revPBE+D3(BJ) predicts that GaPSe4 (space group I-4) ((001) plane strained biaxially by -1.2%) (remark: doubtful: it relaxed to a cell whose proportions differ from the given one's by over 8%) has a volume of 24.0 Å³/atom.
PET-OMat-S (machine-learned potential) predicts that ZnSnPAs (space group Pmm2) (ε_[010] = -0.5%, uniaxial) has a volume of 24.7 Å³/atom.
LDA predicts that CdZnSeTe (space group R3m) ((10-10) plane strained biaxially by +2.4%) has a volume of 27.7 Å³/atom.
GGA-PBE predicts that alpha-rhodium sesquioxide (external pressure of 1.5 GPa) has a volume of 10.8 Å³/atom.
MACE-MPA-0+D3(BJ) (machine-learned potential) predicts that Ga2SeS (space group P-6m2) (-0.8% uniaxial strain along [1-100]) has a volume of 23.4 Å³/atom.
PET-MAD-S 1.6 (machine-learned potential) gives barium magnesium fluoride (space group R-3m) a volume of 14.8 Å³/atom. When BaMgF4 (Cmc21) is measured, the volume is 14.50 Å³/atom (200 K, diffraction).
MS2 gives Al (space group Fm-3m) a volume of 16.3 Å³/atom. In experiments on it, the volume is 16.41 Å³/atom (diffraction).
r²SCAN predicts that TiTa2NbCo8 (space group R3m) (remark: doubtful) has a volume of 12.8 Å³/atom.
GGA-PBEsol gives ZrAlB4 (space group Pmmm) ((001) plane strained biaxially by -1%) a volume of 9.1 Å³/atom.
optB88-vdW predicts that face-centered cubic iridium has a volume of 14.7 Å³/atom. When Ir (Fm-3m) is measured, the volume is 14.15 Å³/atom (diffraction).
AM05 predicts that WTiCN (space group R3m) has a volume of 9.8 Å³/atom.
PET-OMAD-S (machine-learned potential) predicts that TiTaNbRu3 (space group Pmm2) ((001) plane strained biaxially by -0.75%) has a volume of 15.0 Å³/atom.
Stillinger-Weber (force field) predicts that ordered CdS0.5Te0.5 (space group Cm) has a volume of 29.1 Å³/atom.
PET-OMAD-S (machine-learned potential) gives ordered In0.5Ga0.5N (space group P-4m2) (ε_[110] = +3%, uniaxial) a volume of 13.5 Å³/atom.
LDA gives antimony sulfochloride (space group Pnma) a volume of 22.9 Å³/atom.
MACE-MPA-0 (machine-learned potential) gives zinc indium selenide (space group Fd-3m) a volume of 25.7 Å³/atom. Measurements on ZnIn2Se4 (I-4) find a volume of 26.60 Å³/atom (diffraction).